formula	symmetry	system	theory	remark	result	measured
Cd$_4$SSe$_3$	R3m, #160	Au$_\text{Cd}$ (site 3 of 4), 6.25% Au	DFT (PBEsol)	-	cell parameter a 4.236 Å; unit-cell edge length c 41.90 Å; mean distance between the dopant and its 4 nearest neighbours 2.537 Å; relative variation of the volume per atom -0.808 %	-
TiSnS$_2$Se$_2$	C2/m, #12	freestanding sheet, 2 layers	PBE+D3(BJ)	-	average nearest-neighbor distance 2.515 Å; thickness d from the bottommost to the topmost atom 9.208 Å; average spacing between neighboring layers 5.907 Å	-
Zr6CN5	P-3m1	neutral N vacancy (site 3 of 3), 36-atom cell, from the pure elements	MACE-MPA-0 (machine-learned potential)	-	energy of formation 2.93 eV	-
Si3Ge2Sn	P3m1	(11-20) surface, 8.0 Å film, hydrogen-capped	DFT-LDA	-	EA 3.52 eV	-
InGaSeS	-	freestanding sheet	PBE+D4	doubtful	EA 4.36 eV	-
Cs$_6$KRbBr$_4$I$_4$	C2/m, #12	-	PBEsol+D3(BJ)	-	orientationally averaged effective hole mass (harmonic average) 1.681 m0; excess enthalpy over a mechanical mixture of R$\bar{3}$m Cs$_3$RbBr$_2$I$_2$ and R$\bar{3}$m Cs$_3$KBr$_2$I$_2$ 0.376 meV atom⁻¹	-
delafossite PdCoO2	R-3m	(11-20) surface, 7.2 Å film	DFT (PBE)	-	workfunction 4.68 eV	PdCoO2 (R-3m): work function = 7.8 eV (single crystal, (0001) face, scanning tunnelling microscopy)
HfSnO$_4$	P2$_1$/m, #11	(010) surface plane, 5.2 Å film	DFT (PBE)	-	theoretical smallest direct gap 1.916 eV	-